First-principles data

| compound | symmetry | experiment | theory | V/N [Å3/atom] |
|---|---|---|---|---|
| Ba3In2O6 | I4/mmm | volume 17.33 Å³/atom (diffraction) | HSE06 | 17.3 |
| CsBaF3 | R3c | - | r2SCAN+rVV10 | 24.1 |
| BaThN2 | R-3m | - | r2SCAN | 19.9 |
| Ca2MnPt2 | Immm | - | r2SCAN | 21.5 |
| HfTe5 | Cmcm | volume 32.95 Å³/atom (diffraction) | optB86b-vdW | 33.2 |
| Lu3Y | P6_3/mmc | - | r2SCAN | 30.4 |
| ZnNi3B4O10 | P1 | - | r2SCAN+U | 9.4 |
| Cu2ZnSiTeSe3 | Cm | - | r2SCAN | 22.4 |
| Hf2TiN3 | I4/mmm | - | r2SCAN | 11.0 |
| K2GeTeO6 | Imma | - | r2SCAN | 13.3 |
| La3Pt3Bi4 | I-43d | - | r2SCAN+rVV10 | 26.4 |
| Ga4VO8 | C2/m | - | HSE06 | 11.0 |
| LiUO2(PO4)·4H2O | P4/n | volume 10.53 Å³/atom (diffraction) | r2SCAN+rVV10 | 10.1 |
| Zr2Se3 | C2/m | - | r2SCAN | 23.2 |
| L12 LuPt3 | Pm-3m | volume 16.33 Å³/atom (diffraction) | r2SCAN | 16.6 |
| YMn2B6 | Immm | - | r2SCAN | 9.1 |